Computed values

r2SCAN+rVV10 run on MoW2Se3Te3 in P3m1, at 3 GPa finished: near-Fermi-level density of states (DOS, window half-width ≈ 0.2 eV) = 0.328 states/eV per atom
r²SCAN run on Mg2Ga intermetallic in P-62c, at a pressure of 2 GPa finished: average volume per atom = 19.2 Å3/atom; vs measured: Mg2Ga (P-62c) at ambient pressure: volume 20.15 Å³/atom (diffraction)